First-principles data

alpha-manganese arsenide was studied in optB88-vdW, where its net magnetization equals 1.35 μ_B/atom. When it is measured, the saturation moment per atom is 1.65 μB (0 K, absolute saturation). Ba3ZnP2O (P4/mmm) was studied in SevenNet-l3i5 (machine-learned potential), where its compression modulus equals 38 GPa. Within PBE, Sn2GeSi (Pmm2, no. 25) (+3% biaxial strain in the (001) plane) (remark: doubtful) is found to have an average DOS within approximately ±0.2 eV of the Fermi level of 0.074 states/eV per atom. Within PBE, FeCo (P-6m2, no. 187) (-1.5% biaxial strain in the (0001) plane, other dimensions held) is found to have a mean nearest-neighbor separation of 2.462 Å, a shortest Fe–neighbor distance in the first coordination shell of 2.462 Å and a maximum distance from Fe to its first-shell neighbors of 2.536 Å. Within PBE, Pt2Mn5Re (P4/mmm, no. 123) (-1.5% biaxial strain in the (001) plane) is found to have an out-of-plane strain ε_⊥ for the (001) orientation of 1.164 %. SrBa3O4 (Pm-3m, no. 221) (+4.5% uniaxial strain along [001]) was studied in HSE06@PBE, where its calculated direct band gap equals 3.537 eV. Within PET-OMat-S (machine-learned potential), Hg2SnSeTe2 (P3m1, no. 156) (remark: doubtful: it includes the strain energy of another functional's geometry) is found to have a formation energy per atom of -0.13 eV per atom. anatase HfO2 (I41/amd) was studied in vdW-DF, where its lowest q = 0 optical phonon frequency ν_opt (minus sign if imaginary) equals 105.9 1/cm. wurtzite CdTe (P63mc) was studied in WC (remark: without LO-TO splitting), where its ω_max(Γ) equals 156 1/cm. When CdTe (F-43m) is measured, the highest zone-centre phonon is 141 cm⁻¹ (Raman scattering). Within PBEsol, VMnN (I-4m2) is found to have a net magnetization of 0.47 μ_B/atom. Ti2CaBaO6 (P4/mmm, no. 123) (-0.75% biaxial strain in the (001) plane) was studied in PBEsol, where its unit-cell edge length a equals 3.889 Å, its cell length c equals 7.854 Å, its density ρ equals 5.161 g/cc, its mean nearest-neighbor separation equals 2.094 Å, its shortest Ti–neighbor distance in the first coordination shell equals 1.899 Å and its maximum distance from Ti to its first-shell neighbors equals 2.028 Å. Ta4ZrC5 (C2/m, no. 12) was studied in LDA (remark: doubtful: it includes the strain energy of another functional's geometry), where its formation energy per atom equals -0.78 eV per atom. ScGa3O6 (R3) was studied in r2SCAN, where its formation energy per atom equals -2.49 eV per atom. Within PBE+U, titanium orthosilicate (F-43m, no. 216) (on the lattice of SnSiO4) is found to have an electron effective mass of 4.30 m₀. antifluorite Rb2S (Fm-3m) was studied in LDA, where its lowest q = 0 optical phonon frequency ν_opt (minus sign if imaginary) equals 86.09 1/cm and its average ε_∞ equals 3.382. Cu6SbAsS8 (Pm, no. 6) was studied in PET-OMAD-S (machine-learned potential), where its formation energy per atom equals -0.25 eV per atom.